Computed values

Compound; Symmetry; System; Method; Cell volume per atom [Å³ per atom]; measured
CuGaO2; R3m; at 3 GPa; PBE; 12.2; CuGaO2 (R-3m) at ambient pressure: volume = 11.32 Å³/atom (diffraction)
HfTi2Ni3Sn3; Imm2, no. 44; -0.8% uniaxial strain along [001]; SevenNet-0+D3(BJ) (machine-learned potential); 17.5; -
4H-SiC; P6_3mc, no. 186; at 8 GPa; PBEsol; 10.0; SiC (R3m) at ambient pressure: volume = 10.33 Å³/atom (diffraction)
ordered Zr0.25Ti0.75O2; C222, no. 21; -; PBE; 12.4; -
WC-type MoN; P-6m2; +1.5% biaxial strain in the (0001) plane; PBE; 10.5; unstrained MoN (P63mc): volume = 10.01 Å³/atom (diffraction)
HgGaSSe; P3m1, no. 156; -; PBE+D3(BJ); 26.6; -
Zr2MnCoSe2; R3m, no. 160; -2% biaxial strain in the (0001) plane; PBE; 16.5; -
pyrochlore-type In2Si2O7; -; -; PBE; 9.9; In2Si2O7 (C2/m): volume = 11.89 Å³/atom (300 K, diffraction)